DFT results

| compound | symmetry | case | theory | computed min. direct gap [eV] | measured |
|---|---|---|---|---|---|
| AlP | Pa-3 | - | PBEsol | 1.050 | AlP (cubic, F-43m): smallest direct gap = 3.6 eV (4.2 K, at Γ point) |
| aluminum arsenide | - | +1% biaxial strain in the (001) plane, other dimensions held | GLLB-SC | 2.938 | unstrained AlAs (zincblende, F-43m): smallest direct gap = 2.95 eV (300 K) |
| ScGaO₃ | No. 194 | +1.2% biaxial strain in the (11-20) plane | HSE06 | 4.686 | - |
| W₂MoS₆ | - | nanosheet, +1% biaxial strain in its plane | HSE06 | 2.320 | - |
| tetragonal PTO | - | +2.4% biaxial strain in the (001) plane, other dimensions held | PW91 | 2.213 | - |
| brannerite-type ZnV2O6 | C2/m | at 8 GPa | WC | 2.161 | ZnV2O6 (C2/m) at ambient pressure: smallest direct gap = 2.6 eV (powder, diffuse reflectance) |
| Zn₂NCl | No. 156 | +3% biaxial strain in the (0001) plane | r2SCAN | 0.373 | unstrained Zn2NCl (Pna21): band gap = 3.21 eV |
| ordered Hf₀.₅Ti₀.₅O₂ | No. 119 | +1% uniaxial strain along [001] | PBEsol | 2.522 | - |
| demicheleite-(I) (BiSI) | Pnma | -4.5% uniaxial strain along [100] | r2SCAN+D3(BJ) | 2.066 | unstrained BiSI (Pnma): smallest direct gap = 1.63 eV (room-temperature photoluminescence peak) |
| NaCl-type magnesium telluride | - | -2% uniaxial strain along [111] | GW (G0W0 from PBEsol) | 3.120 | unstrained MgTe (F-43m): band gap = 3.6 eV |
| ordered ZnS₀.₅Se₀.₅ | No. 156 | -3.6% biaxial strain in the (0001) plane, other dimensions held | HSE06@PBE | 2.803 | - |
| Y3GeN3O2 | Fmm2 | -0.75% biaxial strain in the (001) plane | HSE06@PBE | 3.731 | - |
| SnGeO4 | Cmmm | +3% biaxial strain in the (001) plane | AM05 | 0.768 | - |
| Tl2Ga2SeTe3 | Fmm2 | - | HSE06 | 0.710 | - |
| Ba2HfZrO6 | P4/mmm | - | HSE06@PBE | 5.389 | - |
| GeSi2N4 | R3m | +2.4% biaxial strain in the (11-20) plane | GFN1-xTB (tight binding) | 2.430 | - |
| LiBr | P63mc | on the lattice of LiCl | GW (G0W0 from PBE) | 7.988 | unstrained LiBr (NaCl structure, Fm-3m): band gap = 7.6 eV |
| Sb₂SeTe₂ | - | nanosheet, +4.8% biaxial strain in its plane | HSE06 | 1.093 | - |
| ordered CdSe₀.₅Te₀.₅ | No. 8 | - | PBE0@PBE | 1.918 | - |
| ZnCdGaAl₃O₈ | No. 160 | - | PBEsol | 2.840 | - |
| TiSi₂O₆ | No. 21 | -2.4% uniaxial strain along [010] | GW (G0W0 from PBE) | 7.262 | - |
| Ba2ZrTiO6 | Fm-3m | +1% biaxial strain in the (001) plane | GW (G0W0 from PBE) | 3.703 | - |
| AlB3N4 | P-43m | +1.5% uniaxial strain along [111] | HSE06@PBE | 4.936 | - |
| W3MoS8 | P-6m2 | - | r2SCAN | 1.545 | Mo0.25W0.75S2 (alloy, P63/mmc): optical gap = 1.9 eV (1 layer, reflectance contrast at room temperature) |
| HfSnTe₂Se₂ | No. 5 | +0.75% uniaxial strain along [100] | GLLB-SC | 1.151 | - |
| ordered Ge₀.₅Si₀.₅O₂ | No. 150 | at 9 GPa | HSE06@PBE | 6.360 | - |
| SrAl₂HfO₆ | No. 155 | - | HSE06@PBE | 5.648 | - |
| Sc₂NbSbO₈ | No. 8 | - | PBE0 | 6.074 | - |
| CdSbScS₄ | No. 82 | - | PBEsol | 1.357 | - |
| Na3CaYSe4 | P-43m | - | GW (G0W0 from PBE) | 4.157 | - |
| GaAl2N3 | Cm | +2.4% biaxial strain in the (001) plane | r2SCAN | 3.381 | GaAl2N3 (alloy, P63mc): band gap = 4.87 eV (film, optical transmittance and reflectance) |
| InGaAl2O6 | Cm | -1% biaxial strain in the (010) plane | HSE06 | 4.948 | - |